First-principles data

When SrBiMnFeO6 [R3, #146] is calculated with r2SCAN+U+rVV10, the bulk modulus is 162 GPa.
When Na2NiVF7 [Imma, #74] is calculated with HSE06 hybrid DFT, the net moment is 0.0 μB per atom.
We ran r2SCAN meta-GGA on Hf2NbC3 [P-3m1, #164] and found that its net moment is 0.0 μB per atom.
We ran r2SCAN meta-GGA on the Zn_i defect in Hf2Al4C5 [R-3m, #166] (remark: with one Al atom pushed out of its site) and found that its voltage for one added Zn atom is -0.74 V and its volume that one added Zn atom takes up is 7.5 Å³.
When GeSCl2 [Pnna] is calculated with an optimally tuned hybrid (PBE-based), the tuned share of exact exchange at short range is 32.5 % and the spread of the Wannier function that it's tuned on is 1.76 Å².
When InBr(010) surface [Cmcm, #63] is calculated with r2SCAN+rVV10, the surface energy is 0.2 J/m².
We ran r2SCAN meta-GGA on LiPd6As [P4/mmm, #123] and found that its shear modulus is 32 GPa and its Young's modulus is 89 GPa.
When K2NiF4-type Ca2SiO4 [I4/mmm] is calculated with HSE06 hybrid DFT, the calculated band gap is 6.1 eV.
We ran r2SCAN meta-GGA on the (150) surface of SrMg4Ag [Cmcm] and found that its surface energy is 0.6 J/m².
We ran r2SCAN meta-GGA on the (310) surface of DyCu4Al8 [I4/mmm] and found that its surface energy is 1.3 J/m².
We ran r2SCAN meta-GGA on stannite-type Cu2MgSnSe4(102) surface (remark: on (102), next to Se and Sn) and found that its barrier to splitting gaseous H2 in r2SCAN is 0.69 eV, its barrier to splitting adsorbed H2 in r2SCAN is 0.78 eV, its transition-state energy for splitting H2 in r2SCAN is 0.69 eV and its energy of H2's fragments side by side in r2SCAN is 0.16 eV.
We ran r2SCAN meta-GGA on Ca2Rh3P3 [Immm, #71] and found that its density is 5.95 g/cm³, its energy above competing phases is 42 meV/atom, its cohesive energy is 4.92 eV/atom and its states at Fermi level is 0.31 per eV per atom.
When Ti5NbC3 [C2/m, #12] is calculated with r2SCAN meta-GGA, the energy of formation is -0.7 eV per atom.
When Th2Al3Si(010) surface [Pmm2, #25] is calculated with r2SCAN meta-GGA, the surface energy is 1.2 J/m².
In the lab, CuInS2 (I-42d) shows a formation enthalpy of -222 kJ/mol (give or take 0.034, from 902 to 1,110 K, by Knudsen-cell mass spectrometry). We ran r2SCAN meta-GGA on chalcopyrite CuInS2 and found that its energy of formation is -0.6 eV per atom.
When BaCuGa [P213, #198] is calculated with r2SCAN meta-GGA, the calculated band gap is 0.0 eV.
When wurtz-stannite Ag2CdGeS4 is calculated with DD-RSH-CAM with spin-orbit coupling, the calculated excess of the least direct gap over the band gap by DD-RSH-CAM is 0.00 eV.
In experiments on BaMo6O10 (Pnma), the volume is 11.85 Å³/atom (diffraction). We ran r2SCAN+U on BaMo6O10 [Pnma, #62] and found that its volume is 13 Å³ per atom.
We ran DFT (PBEsol) on Zr6As2O(310) surface [C2/m, #12] and found that its surface energy is 1.6 J/m².
We ran r2SCAN meta-GGA on VCoOs [P63/mmc, #194] and found that its energy of the cheapest swap of two unlike atoms is 1.07 eV.
When Al on Si's site in Ag6SiO4(SO4) [I41/amd] is calculated with r2SCAN, against HSE06's band edges, the defect's deepest level, from the nearer band edge is 0.16 eV, the defect's acceptor level, above the valence-band top is 0.16 eV, the defect's classical barrier to capture is 0.45 eV and the peak energy of the acceptor's emission is 0.57 eV.
We ran r2SCAN meta-GGA on the (113) surface of Pd2Cu13 [P-1] and found that its work function is 4.8 eV.
When La2SnO5 [Pnma, #62] is calculated with HSE06 hybrid DFT, the calculated band gap is 4.4 eV.
When U2C2Se [C2/c, #15] is calculated with r2SCAN+rVV10, the shear modulus is 64 GPa and the Young's modulus is 156 GPa.